Calculations on tetragonal Zn2AuAlS4 (space group I-42m) with r²SCAN yield an ε(0) of 10.1. Calculations on rhombohedral InAlO2 (space group R-3m) (non-spin-polarized) with r²SCAN yield a crystal density of 5.33 g cm⁻³, a cohesion energy of 4.51 eV per atom and a density of states at the Fermi level of 0.041 per eV per atom. Calculations on substitutional aluminum on the germanium site in trigonal barium tetragermanate (space group P321) with the study of a defect (r²SCAN, against HSE06's band edges, with one trapped carrier's self-interaction removed) yield a ΔE_f of the defect at midgap under optimal growth conditions for its formation of 0.59 eV. Calculations on the (001) face of orthorhombic lithium nickel vanadate (space group Imma) with r²SCAN yield an ionisation energy of 6.75 eV. Calculations on the (001) face of tetragonal Pb2InI5 (space group I4/mcm) with r²SCAN+rVV10 (remark: may be polar) yield a surface energy per unit area of 0.27 J/m2. Calculations on orthorhombic NbMnB3 (space group Cmcm) with r²SCAN yield a surface energy of the most stable facet and termination of 2.37 J/m2. Calculations on TlCaCl3 (space group Pnma) with r²SCAN+U, scaled to measurement yield an E_em(Mn²⁺) from r²SCAN+U of 2.15 eV. Calculations on enargite-type Cu3SbS4 with HSE06+D3 yield a formation energy per atom of -0.29 eV per atom. In the lab, Cu3SbS4 (I-42m) shows a formation enthalpy of -248 kJ/mol (powder, 298 K, EMF). Calculations on the (201) face of tetragonal Au2TlBi2 (space group P4/nmm) with r²SCAN+rVV10 (remark: perhaps lowered by a distortion) yield a surface energy per unit area of 0.45 J/m2. With r²SCAN, against HSE06's band edges, we obtain for interstitial zinc in triclinic Hf3ZrO8 (space group P-1) a donor ionization energy ΔE_D from the conduction band edge of 1.40 eV and a depth of the deepest CTL from the closest band edge of 1.40 eV. With r²SCAN, we obtain for tetragonal GdCd2Sn (space group I4/mmm) a formation energy per atom of -0.18 eV per atom. With r²SCAN+U, we obtain for a neutral vacancy on the oxygen sublattice in monoclinic Zn4Ni5Te3O18 (space group C2/c) a ΔM_tot per vacancy of 0.00 μB. Calculations on rhombohedral indium gallium zinc oxide (space group R3m) with an optimally tuned hybrid (PBE-based, with a spin-orbit correction) yield a calculated difference between the minimum direct gap and the fundamental gap with the optimally tuned hybrid functional of 0.00 eV. Calculations on monoclinic scandium dioxide (space group C2/m) with r²SCAN+rVV10, without spin-orbit coupling, over all directions yield a m_e* of 1.86 m_0. With r²SCAN, we obtain for rhombohedral Ca4Al15 (space group R-3m) a net spin moment of 0.00 μB/atom. With derived from HSE06, and from the study of self-trapping (r²SCAN, with the carrier's self-interaction removed), with any spin-orbit correction, we obtain for orthorhombic Li2SiOS2 (space group Cmc21) a calculated bandgap with any SOC correction, minus the depth of the hole polaron level of 3.37 eV. Calculations on interstitial hydrogen in cubic In4GeS4 (space group Pa-3) with r²SCAN, against HSE06's band edges yield an E_f(H_i⁺, E_F = E_VBM) of -0.32 eV. With r²SCAN, we obtain for the (20-1) face of monoclinic ZrTa5C5 (space group C2/m) a surface energy per unit area of 2.03 J/m2. With r²SCAN, we obtain for tetragonal Mo20ZnB11 (space group P422) (non-spin-polarized) a crystal density of 9.11 g cm⁻³, a cohesion energy of 6.03 eV per atom and a density of states at the Fermi level of 0.483 per eV per atom. With r²SCAN, we obtain for rhombohedral Ta2Nb3Mo2 (space group R-3m) a formation energy per atom of -0.11 eV per atom. Calculations on monoclinic BaSr4O5 (space group C2/m) with derived from a search for surface states (r²SCAN) (remark: may differ on a face or cut of like energy) yield a fraction of the bulk semilocal band gap retained at the surface of 85 %. With r²SCAN, we obtain for the (11-1) face of monoclinic Sc16Co24Ir7Ag (space group C2/m) a surface energy per unit area of 2.12 J/m2. Calculations on rhombohedral MoCr7 (space group R-3m) with r²SCAN yield a formation energy per atom of 0.06 eV per atom. Calculations on orthorhombic Hf3ZnN (space group Cmcm) with r²SCAN+rVV10 yield a crystal density of 12.65 g cm⁻³, an energy above the lowest-energy combination of other phases of -48 meV atom⁻¹, a cohesion energy of 6.32 eV per atom and a density of states at the Fermi level of 0.61 per eV per atom.